{"formula": "HfTiMo2O10", "sg": "P-1", "xc": "PBEsol", "mean atomic volume [Å³ per atom]": 15.8}
{"formula": "Ca3MgO", "sg": "Pm-3m, No. 221", "xc": "HSEsol+SOC", "mean atomic volume [Å³ per atom]": 23.9}
{"formula": "Cd5Hg3Se6Te2", "sg": "R3m", "xc": "PBEsol", "mean atomic volume [Å³ per atom]": 29.8}
{"formula": "HfTa2Cu3Zn6", "sg": "Cmm2, No. 35", "xc": "PET-OMat-S (machine-learned potential)", "mean atomic volume [Å³ per atom]": 15.0}
{"formula": "TaNbS5", "sg": "Immm, No. 71", "xc": "MACE-MPA-0 (machine-learned potential)", "mean atomic volume [Å³ per atom]": 25.2}
{"formula": "stannite Cu2CdGeTe4", "case": "+1.2% equibiaxial strain in (001)", "xc": "SOGGA", "mean atomic volume [Å³ per atom]": 27.8}
{"formula": "Cd3AsCl3", "sg": "Pm", "xc": "r2SCAN", "mean atomic volume [Å³ per atom]": 31.3, "experiment": "Cd3AsCl3 (Pnma): volume = 26.93 Å³/atom (diffraction)"}
{"formula": "Hf2ScN", "sg": "P63/mmc, No. 194", "case": "+1.5% equibiaxial strain in (10-10)", "xc": "PET-MAD-S 1.6 (machine-learned potential)", "mean atomic volume [Å³ per atom]": 18.2}
{"formula": "NpSn3", "sg": "P4/mmm", "xc": "PET-OMat-S (machine-learned potential)", "mean atomic volume [Å³ per atom]": 25.3, "experiment": "NpSn3 (Pm-3m): volume = 24.77 Å³/atom (diffraction)"}
{"formula": "CsPrS2", "sg": "R-3m", "case": "at 1 GPa", "xc": "MACE-MPA-0 (machine-learned potential)", "mean atomic volume [Å³ per atom]": 31.4}
{"formula": "C15 ZrCo2", "sg": "Fd-3m", "xc": "EAM (force field)", "mean atomic volume [Å³ per atom]": 13.9, "experiment": "volume = 13.89 Å³/atom (diffraction)"}
{"formula": "KYZnCl6", "sg": "P312, No. 149", "xc": "r2SCAN", "mean atomic volume [Å³ per atom]": 28.9}